Calculated properties

Compound, Space group, Case, Theory, Remark, Result, expt.
SrLiSi, P63/mmc, -, r2SCAN-L, -, volume 24.7 Å³/atom, -
Li2CdZnAs2, R3m, -, DFT-LDA, -, shear modulus (Hill average) 38.85 GPa; Young's modulus (Hill average) 96.19 GPa; elastic constant C11 113.1 GPa; elastic constant C12 34.01 GPa; elastic constant C13 33.82 GPa, -
Cu2InGaTe4, I-42m, +1.5% biaxial strain in the (001) plane, N12, -, lowest optical phonon at the zone centre (negative if imaginary) 51.94 cm⁻¹, -
RbC2N2Br, C2/m, -, PET-MAD-S 1.6 (machine-learned potential), -, formation energy -0.02 eV/atom, -
In2CuGa3O6, C2/m, "(001) biaxial strain, ε = -1.5%", PBEsol+DMFT, -, largest lasting moment of a d shell in the paramagnet 0.013 μB; largest instantaneous moment of a d shell 0.306 μB; mass enhancement of the quasiparticles 1.001, -
YZr3, P63/mmc, -, optPBE-vdW, -, density of states within about 0.2 eV of the Fermi level 0.955 states/eV per atom, -
Y5C, R-3m, -, r2SCAN+D3(BJ), -, formation energy -0.20 eV/atom, -
AlB2P2As, Imm2, "(100) biaxial strain, ε = +0.5%", MACE-MPA-0 (machine-learned potential), -, volume 15.1 Å³/atom, -
Sr3ZnIn2, P4/mmm, -, PET-OMat-S (machine-learned potential), -, lowest optical phonon at the zone centre (negative if imaginary) 52.65 cm⁻¹, -
Sb2GaN2As, P3m1, -, r²SCAN, -, volume 18.9 Å³/atom, -
YOI, R-3m, -, PBEsol+D3(BJ), -, calculated band gap 1.95 eV, -
RuNi2Ag, R-3m, -, GGA-PBEsol, -, elastic constant C13 120.1 GPa; elastic constant C33 340.6 GPa; elastic constant C44 66.87 GPa; Poisson's ratio (Hill average) 0.314; longitudinal speed of sound in a polycrystal 5.535 km/s; transverse speed of sound in a polycrystal 2.882 km/s, -
SrAg2Ga, R-3m, -0.8% uniaxial strain along [1-100], GGA-PBEsol, -, "density of states within about 0.2 eV of the Fermi level 0.496 states/eV per atom; mean Fermi velocity 6.803 10⁵ m/s; energy relative to the unstrained cell 0.500 meV/atom; uniaxial stress, positive in tension -0.697 GPa", -
HfScB4, P6/mmm, -, r²SCAN, -, volume 10.0 Å³/atom, -
MnPd2In, Fm-3m, at 2.5 GPa, TPSS, -, magnetic moment 1.06 μB/atom, -
Al5P2AsSb2, R3m, "(0001) biaxial strain, ε = -2%", HSE, -, volume 23.6 Å³/atom, -
SrGa2O4, C2, -, r²SCAN, -, hole mass (harmonic mean over directions) 1.313 m_e, -
MgScCuSn, F-43m, -, PET-OMAD-S (machine-learned potential), -, longitudinal speed of sound in a polycrystal 4.260 km/s; transverse speed of sound in a polycrystal 2.015 km/s; elastic Debye temperature 254.2 K, -
Hg2OTe, Cm, -, r²SCAN, -, formation energy -0.15 eV/atom, -
D022 TaPd3, -, "(001) biaxial strain, ε = +3%", EAM (force field), without LO-TO splitting, highest zone-center phonon 193 cm-1, -
MgInAlSe4, I-4, "(110) biaxial strain, ε = +0.5%", DD-RSH-CAM, -, calculated smallest direct gap 3.353 eV, -
HfNbCS, P-6m2, -, PET-MAD-S 1.6 (machine-learned potential), without LO-TO splitting, highest zone-center phonon 607 cm-1, -
Cs2Zn2AsP, C2/m, -, evGW0@r2SCAN, -, calculated band gap 1.10 eV, -
MgPtAl5, P4/mmm, -, MACE-MPA-0 (machine-learned potential), -, elastic constant C44 39.18 GPa; Poisson's ratio (Hill average) 0.343; longitudinal speed of sound in a polycrystal 5.348 km/s; transverse speed of sound in a polycrystal 2.617 km/s; elastic Debye temperature 337.2 K, -
WAlSe2S2, Cmmm, -, WC, doubtful: it includes the strain energy of another functional's geometry, energy of mixing from WAlS4 and WAlSe4 in the Cmmm structure -23.71 meV/atom, -
RbBeCl3, Cmc21, -, r2SCAN+D3(BJ), -, static dielectric constant 5.2, -
LaY5Al4, P4/mmm, -, PET-OMat-S (machine-learned potential), -, elastic constant C44 48.28 GPa; Poisson's ratio (Hill average) 0.262; longitudinal speed of sound in a polycrystal 4.394 km/s; transverse speed of sound in a polycrystal 2.495 km/s; elastic Debye temperature 279.4 K, -
Pd5Ge, R32, at the lattice parameters of Pd5Sn, r2SCAN+SOC, -, density of states within about 0.2 eV of the Fermi level 0.750 states/eV per atom, -
half-Heusler HfPtGe, -, "(111) biaxial strain, ε = +2.4%", HSE, -, calculated band gap 1.20 eV, -
TaNbW10, P-1, -, r²SCAN, -, volume 16.2 Å³/atom, -
wolframite-type NiMoO4, -, -, rMS-RPBEl, not the ground state, calculated band gap 1.20 eV, "band gap 1.7 eV (polycrystal, 295 K, optical reflectance edge)"
CaSe3, Aea2, -, DFT-LDA, -, volume 23.9 Å³/atom, -